Calculated properties

We ran DFT (LDA) on layered hexagonal (held flat) GaN with As on 8.33% of the anion sites (Ga48N44As4 cell at its equilibrium lattice parameters) (remark: not checked against measurements) and found that its lattice constant a is 3.324 Å and its lattice constant c is 4.942 Å. We ran HSE06 on r2SCAN geometries on an O atom (bonded to 4 Ga; 2.82 Å from the defect) at an O vacancy (charge +2; the missing O was bonded to 3 Ga; nearest metals Ga at 1.9 Å, Ga at 2.1 Å, Ga at 2.3 Å, Ga at 3.0 Å and Ga at 3.1 Å) in amorphous Ga2O3 (remark: such values missed their lab check; a learned potential made the glass; includes a lasting rearrangement of the glass) and found that its quadrupole coupling C_Q of ¹⁷O is -3.77 MHz. When the surface reaction C2H2(ads) → CHC(ads) + H(ads) on Ni/Si-terminated NiSi(111) with 13.0 Si adatoms per nm² (cell cross-section 1.16 nm^2) is calculated with optB88-vdW//rev-vdW-DF2 (remark: the same calculation in rev-vdW-DF2 missed its lab check on clean surfaces' barriers), the activation barrier from the adsorbed reactant is 1.68 eV, the reverse activation barrier from the separately adsorbed products is 1.17 eV, the energy of the transition state relative to the gas-phase reactant is -0.83 eV and the energy of the transition state less that on the clean surface, both relative to the gas is -0.01 eV. We ran r2SCAN-D4//ωB97X-D3(BJ) on gaseous NbF (name: niobium monofluoride) (remark: not checked against measurements) and found that its adiabatic ionization energy is 7.41 eV and its vertical electron affinity is 0.68 eV. We ran HSE06 ΔSCF on r2SCAN geometries on an O atom (of a hydroxyl; neighbours Zn at 1.97 Å (which has 4 O), In at 2.22 Å (5 O), In at 2.46 Å (3 O); H at 0.975 Å; 0.97 Å from the defect) at interstitial H (charge -1; as a hydroxyl; nearest metals Zn at 2.5 Å, In at 2.5 Å, In at 2.6 Å, Zn at 2.6 Å and In at 3.6 Å) in amorphous InGaZnO4 of low density (5.24 g/cm³) (remark: a learned potential made the glass; metals trap two of the electrons, and in HSE06 such forms are almost never as stable as charge +1; includes a lasting rearrangement of the glass; without the cell's charged background, about 0.2 eV higher per unit of positive charge) and found that its core-level O 1s binding-energy shift (relative to its element's mean in the defect-free film) is 1.05 eV. When the reaction Al-O + H2O → Al-OH + H-O of one molecule with one Al-O bond in amorphous HfAl2O5 (at one 1.75 Å bond picked as typical, with the attacked Al bonded to 4 O, and the leaving O to 1 Al and 2 Hf at angles of 96° and 126° to the bond) is calculated with r2SCAN on r2SCAN+rVV10 geometries (remark: barely checked against measurements; a learned potential made the glass; other bonds change too; probably about 0.2 eV too low, to judge by coupled cluster on molecules; the search is unsure in glasses with a metal; the attacked bond doesn't fully break; includes a lasting rearrangement of the glass), the transition-state energy (relative to the free gas and the empty glass) is 1.64 eV. We ran DFT (LDA) on wurtzite ZnO with Mg on 33.3% of the cation sites ((0001) film at +1% biaxial strain, one quasi-random Zn32Mg16O48 cell) (remark: not checked against measurements) and found that its lattice constant a is 3.237 Å and its lattice constant c is 5.058 Å. When a nearest-neighbor Al_Ge–H_i pair in rutile GeO2 (most favourable atomic arrangement for each defect charge) is calculated with DFT-r2SCAN (remark: not checked against measurements), the lowest principal value of the elastic dipole (positive if it expands the crystal) (charge 0) is -0.7 eV, the middle principal value of the elastic dipole (positive if it expands the crystal) (charge 0) is 1.4 eV and the highest principal value of the elastic dipole (positive if it expands the crystal) (charge 0) is 7.3 eV. We ran PBE0-D3(BJ) on the gas-phase reaction Hf(iPr)Cl3 → HfHCl3 + propene (remark: not checked against measurements) and found that its reaction enthalpy at 298 K is 134.8 kJ/mol and its reaction entropy at 298 K and 1 bar is 159 J/(mol K). We ran r2SCAN ΔSCF on r2SCAN+rVV10 geometries on an O atom (bonded to C, and to Cu of the surface) of intact adsorbed MeCHO on Cu(111) (clean surface) (1.14 nm⁻² coverage) (remark: not checked against measurements) and found that its core-level O 1s binding-energy shift (relative to O bonded to C in gaseous MeCHO, after adding the adsorbate-free surface's work function) is -1.81 eV, its initial-state part of the O 1s shift (relative to O bonded to C in gaseous MeCHO, after adding the adsorbate-free surface's work function) is 2.14 eV and its final-state (screening) part of the O 1s shift (relative to O bonded to C in gaseous MeCHO, after adding the adsorbate-free surface's work function) is -3.95 eV. When the gas-phase dissociation Nb(O)H3⁺ (rearranged) → Nb(O)H2⁺ (rearranged) + H is calculated with ωB97M-V//ωB97X-D3(BJ) (remark: not checked against measurements; a ground state's spin is unsure), the dissociation energy at 0 K is 2.42 eV. We ran DD-PBE0 on HSE06 geometries on a Zr_i center in diamond cubic Si (Fd-3m, no. 227) (charge +1, spin 3/2, about Td symmetry, nucleus: Si with 4 Si at 2.35 to 2.36 Å, 5.96 Å from the atom with the most spin, mean of 12 alike) and found that its net spin on the atom (in its Voronoi cell) is 0.008 electrons. When gaseous CoI3 (name: cobalt triiodide) is calculated with ωB97X-D3(BJ), the harmonic wavenumber (mode 1 of 6 in ascending order) is 49 cm-1, the harmonic wavenumber (mode 2 of 6 in ascending order) is 50 cm-1, the harmonic wavenumber (mode 3 of 6 in ascending order) is 63 cm-1, the harmonic wavenumber (mode 4 of 6 in ascending order) is 164 cm-1, the harmonic wavenumber (mode 5 of 6 in ascending order) is 311 cm-1 and the harmonic wavenumber (mode 6 of 6 in ascending order) is 312 cm-1. We ran DFT-PBEsol on the 180° domain wall on the (11-20) plane in wurtzite InN (armchair inversion domain boundary, -2% biaxial strain perpendicular to the c axis) (remark: not checked against measurements; one structure has almost no gap) and found that its wall energy is 269.3 mJ/m² and its barrier for the whole wall to move one step is 252.6 mJ/m². We ran scalar-relativistic PBE0 on the Rb + Ir system (two neutral atoms in free space) (lowest-energy state found, separate α and β spatial orbitals) (remark: unlike r2SCAN's) and found that its net number of unpaired spins (2 Å apart) is 0.00. We ran r2SCAN+rVV10 on PH3 adsorbed on Si0.5Ge0.5(100)-(2×1), with one H on each dimer atom (1.22 nm² cell) (remark: one random arrangement of the alloy) and found that its change in the cell's dipole moment on adsorption (positive if its positive end points outward) is 0.09 e Å, its zero-point correction to the adsorption energy is 0.04 eV and its harmonic entropy of adsorption (250 °C, 1 bar) is -111 J/(mol K). When CaPd5 (P6/mmm, no. 191) is calculated with DFT-r2SCAN, the lattice constant a is 5.2953 Å and the lattice constant c is 4.4236 Å. When it is measured, a = 5.147, c = 4.224 Å (diffraction). We ran DFT-r2SCAN on an In atom (bonded to 5 O; to 6 O without the defect; 2.61 Å from the defect) at an O vacancy holding one H (charge -1; as H on metal; the missing O was bonded to 4 In; nearest metals In at 2.1 Å, In at 2.3 Å, In at 2.3 Å, In at 2.6 Å and Ga at 3.1 Å) in amorphous In-Ga oxide (In:Ga = 1:1) (remark: not checked against measurements; a learned potential made the glass; it may ionize in a larger cell; metals trap two of the electrons, and in HSE06 such forms are almost never as stable as charge +1; without the cell's charged background, about 0.2 eV higher per unit of positive charge; with the core hole its sign may differ) and found that its initial-state In 1s binding-energy shift (relative to its element's mean in the defect-free film) is -0.09 eV and its initial-state In 1s binding-energy shift (relative to the same atom without the defect) is 0.22 eV. We ran LDA on r2SCAN+rVV10 geometries on (001)-oriented polar orthorhombic Hf0.5Zr0.5O2 (space group Pca2_1) between short-circuited titanium-terminated TiN(111) electrodes (8 cation planes thick, ordered alloy, rock-salt TiN strained to fit the film, abrupt single-domain model, polarization counted from cubic fluorite, with 1/6 O removed for each outermost cation at its top interface, at the top electrode) (remark: the same calculation in r2SCAN+rVV10 missed its lab check; a band edge is near the Fermi level in r2SCAN+rVV10, so carriers may spill into the film; includes any change in the interface's bonding) and found that its change in the electron barrier on polarization switching (pointing away from the electrode minus toward it) is 0.38 eV. We ran binary-encounter-Bethe (BEB) theory on Hartree-Fock orbitals with an ωB97M-V threshold on gaseous FeI (name: iron monoiodide) (remark: not checked against measurements; Hartree-Fock's electronic state may differ from DFT's; a ground state's spin is unsure) and found that its peak total electron-impact ionization cross section is 9.45 Å² and its electron energy at the peak of the ionization cross section is 52 eV. We ran rev-vdW-DF2 on an adlayer of CO on Rh(211) (1.07 nm² cell) and found that its work function (14.1 per nm²) is 7.07 eV, its mean Bader charge per adsorbate (14.1 per nm²) is -0.17 e, its work function (15.0 per nm²) is 6.84 eV and its mean Bader charge per adsorbate (15.0 per nm²) is -0.16 e. When α-ThSi2-type LaGe2 (I41/amd) (r2SCAN structure) is calculated with LAK + Boltzmann transport with a constant mean free path (remark: not checked against measurements), the transverse orbital magnetoresistance Δρ/ρ (averaged over three axes, with field times mean free path at 100 T nm) is 3.1 %, the transverse orbital magnetoresistance Δρ/ρ (averaged over three axes, with field times mean free path at 1000 T nm) is 80 %, the longitudinal orbital magnetoresistance Δρ/ρ (averaged over three axes, with field times mean free path at 100 T nm) is 1.8 % and the longitudinal orbital magnetoresistance Δρ/ρ (averaged over three axes, with field times mean free path at 1000 T nm) is 30 %. We ran r2SCAN-D4//ωB97X-D3(BJ) on gaseous WCl2Br⁻ (quintet, anion of: bromodichlorotungsten) (remark: the triplet is spin-contaminated, so the true gap may differ much) and found that its electronic energy of the triplet relative to the quintet is 0.46 eV. We ran DFT-r2SCAN on an O atom (of a hydroxyl; neighbours Zn at 2.01 Å (which has 4 O), Zn at 2.09 Å (4 O), Zn at 2.18 Å (4 O); H at 0.969 Å; 0.97 Å from the defect) at interstitial H (charge +1; as a hydroxyl; nearest metals Zn at 2.6 Å, Zn at 2.7 Å, Zn at 2.8 Å, Zn at 3.0 Å and Zn at 3.0 Å) in a-GaZnO (Ga:Zn = 1:5) (remark: not checked against measurements; a learned potential made the glass; includes a lasting rearrangement of the glass; without the cell's charged background, about 0.2 eV higher per unit of positive charge; with the core hole its sign may differ) and found that its initial-state O 1s binding-energy shift (relative to its element's mean in the defect-free film) is 0.93 eV and its initial-state O 1s binding-energy shift (relative to the same atom without the defect) is 0.97 eV.